Computed values

[GGA-PBE] Mn₃Ni₉Ga₄ (space group P4/mmm, no. 123): net spin moment = 0.88 μB/atom
[r²SCAN] CsLiSnN2 (space group P-4m2), +1% biaxial strain in the (001) plane, other dimensions held: calculated band gap = 0.79 eV
[EAM (force field)] Fe (space group Fm-3m): arithmetic mean of the Voigt and Reuss shear moduli = 12.36 GPa, VRH Young's modulus = 34.34 GPa, elastic stiffness constant C11 = 68.82 GPa, elastic stiffness constant C12 = 43.06 GPa, elastic stiffness constant C44 = 12.02 GPa, ν_VRH = 0.389 [experiment: Fe (Im-3m): Poisson's ratio 0.291 (isotropic-solid value); Fe (bcc): Young's modulus 205 GPa (polycrystal, random grain orientation); Fe (bcc, Im-3m): shear modulus 81.6 GPa]
[GGA-PBE] CuGa₂GeN₄ (space group P-6m2, no. 187), cell parameters taken from CuGa₂SiN₄: electronic density of states near the Fermi level (within about 0.2 eV) = 0.136 states/eV per atom
[r²SCAN] HfNbNO3 (space group P21), -0.5% biaxial strain in the (001) plane: cell parameter a = 5.020 Å, unit-cell parameter b = 5.054 Å, lattice parameter c = 5.300 Å, crystal density = 8.336 g/cm^3, average distance from each atom to its closest neighbor = 2.006 Å, shortest Nb–neighbor distance in the first coordination shell = 1.933 Å
[rigid-ion Morse (force field)] germanium dioxide (space group R32, no. 155): bulk modulus = 51 GPa [experiment: GeO2 (rutile, P42/mnm): bulk modulus 258.85 GPa (293 K, adiabatic, Hill average of single-crystal constants, ultrasonic pulse)]
[PBE+D3(BJ)] ordered W₀.₅Mo₀.₅S₁.₅Se₀.₅ (space group Cm, no. 8), (100) plane strained biaxially by -1.5%: largest W–ligand distance in the first coordination shell = 2.520 Å, ε⊥ (normal to the (100) plane) = 0.793 %
[LAK] Ag2AuAl (space group P3m1), at 2.5 GPa (remark: doubtful): ⟨vF⟩ = 12.04 10⁵ m/s
[GGA-PBEsol] Pt₃Zn₃Ge₂ (space group Pm, no. 6), (001) plane strained biaxially by -1.6%: calculated band gap = 0.00 eV
[PBE+D3] Cs₂CuInBr₆ (space group I4/mmm, no. 139): hole effective mass mh* harmonically averaged over directions = 1.009 m₀
[PET-OMAD-S (machine-learned potential)] Au₂GaBSi₂ (space group P-6m2, no. 187): heat of formation = 0.60 eV atom⁻¹
[GGA-PBE] Cd₂ZnSe₃ (space group I-4m2, no. 119): elastic stiffness constant C33 = 64.94 GPa, elastic stiffness constant C44 = 24.11 GPa, ν_VRH = 0.336, longitudinal sound velocity vl (polycrystalline) = 3.700 km/s, S-wave velocity of the polycrystalline material = 1.838 km/s, elastic Debye temperature θD = 203.1 K
[PBE+D3(BJ)] WPtS4 (space group P2/m): electronic density of states near the Fermi level (within about 0.2 eV) = 0.468 states/eV per atom
[PBE+U] EuZrS₃ (space group Pnma, no. 62): average volume per atom = 23.6 A^3/atom [experiment: volume 22.28 Å³/atom (296 K, diffraction)]
[SevenNet-l3i5 (machine-learned potential)] RbBiO₂ (space group R-3m, no. 166): arithmetic mean of the Voigt and Reuss shear moduli = 31.08 GPa, VRH Young's modulus = 80.27 GPa, elastic stiffness constant C11 = 124.5 GPa, elastic stiffness constant C12 = 45.34 GPa, elastic stiffness constant C13 = 36.37 GPa, elastic stiffness constant C33 = 97.61 GPa
[MACE-MPA-0 (machine-learned potential)] CuIn₂GeO₆ (space group P-6m2, no. 187): arithmetic mean of the Voigt and Reuss shear moduli = 36.64 GPa, VRH Young's modulus = 101.5 GPa, elastic stiffness constant C11 = 189.3 GPa, elastic stiffness constant C12 = 149.3 GPa, elastic stiffness constant C13 = 123.7 GPa, elastic stiffness constant C33 = 167.5 GPa
[GGA-PBEsol] ordered MgSn₀.₅Si₀.₅O₃ (space group R3, no. 146), +3% [0001] uniaxial strain: average lateral strain = -0.432 %
[GGA-PBEsol] CuAu-type NbIr: bulk resistivity × MFP, basal plane = 5.580 10⁻¹⁶ Ω m², ρλ figure of merit for c-axis transport = 6.054 10⁻¹⁶ Ω m²
[LAK] Si₂GeO₆ (space group C222, no. 21), +0.8% [100] uniaxial strain: calculated band gap = 5.21 eV
[MACE-MPA-0 (machine-learned potential)] ordered InP₀.₅As₀.₂₅Sb₀.₂₅ (space group Cm, no. 8): lowest optical phonon frequency at Γ (imaginary shown as negative) = 44.86 cm-1
[GGA-PBEsol] Au2CuIn (space group P4/mmm), +1% biaxial strain in the (001) plane: electronic density of states near the Fermi level (within about 0.2 eV) = 0.300 states/eV per atom, ⟨vF⟩ = 11.26 10⁵ m/s
[r²SCAN] V2GeO4F2 (space group Pnma): cell parameter a = 9.423 Å, unit-cell parameter b = 8.706 Å, lattice parameter c = 4.952 Å, crystal density = 4.521 g/cm^3, average distance from each atom to its closest neighbor = 1.842 Å [experiment: a = 9.336, b = 8.898, c = 4.912 Å (diffraction, on the paper's own axes)]
[DFT-LDA] Mn₂CuAl (space group Pmmm, no. 47), +0.75% shear, axes [010] and [100]: calculated band gap = 0.00 eV
[PBE+U] NaMnGaF₆ (space group P-31c, no. 163): cell parameter a = 5.398 Å, lattice parameter c = 9.149 Å
[DFT-LDA] copper thiophosphate (space group Pm, no. 6), (001) plane strained biaxially by -0.8%: average volume per atom = 16.5 A^3/atom [experiment: unstrained Cu3PS4 (Pmn21): volume 17.52 Å³/atom (diffraction)]
[PET-OMAD-S (machine-learned potential)] ordered Ge₀.₈₇₅Sn₀.₁₂₅ (space group P3m1, no. 156): average volume per atom = 24.2 A^3/atom
[GGA-PBEsol] GeSiO4 (space group P21/c), +2.25% uniaxial strain along [001]: hole effective mass mh* harmonically averaged over directions = 1.324 m₀, strain energy per atom = 4.095 meV per atom, axial stress under uniaxial loading (tensile positive) = 7.106 GPa
[GGA-PBE] ordered Ta₀.₂₅Nb₀.₇₅Co₂ (space group R3m, no. 160), (0001) plane strained biaxially by -1%: average volume per atom = 12.5 A^3/atom
[MACE-MPA-0 (machine-learned potential)] ZrSnS4 (space group Imma), on the lattice of TiSnS4 (remark: without LO-TO splitting): highest-frequency Γ mode without LO–TO splitting = 338 cm-1
[GGA-PBE] Sr₄ScNbS₈ (space group C2/m, no. 12): crystal density = 3.461 g/cm^3, average distance from each atom to its closest neighbor = 2.600 Å, cell parameter a = 15.85 Å, unit-cell parameter b = 4.869 Å, lattice parameter c = 9.722 Å, ∠(a, c) of the conventional cell = 107.7 degrees
[GGA-PBE] Ca₂ScTaO₆ (space group P4/mmm, no. 123): lowest optical phonon frequency at Γ (imaginary shown as negative) = -137.0 cm-1
[GGA-PBE] ordered TaAs₀.₅P₀.₅ (space group Imm2, no. 44), (001) in-plane biaxial strain of -3%, no out-of-plane cell relaxation: electronic density of states near the Fermi level (within about 0.2 eV) = 0.130 states/eV per atom, strain energy per atom = 48.80 meV per atom, direction-averaged in-plane stress σip (positive for tension) = -16.53 GPa